titanium disilicide [Cmcm, no. 63] by r²SCAN+rVV10 on rescaled r²SCAN geometries => formation energy -0.6 eV per atom [lab value: TiSi2 (Fddd): formation enthalpy = -171 kJ/mol (solute-solvent drop calorimetry)]